anglesite (PbSO4) in Pnma | DFT (PBEsol) | lattice parameter a 8.430 angstrom | lattice constant c 6.963 angstrom [observed: a = 8.48 Å (synchrotron powder XRD, on the paper's own axes)]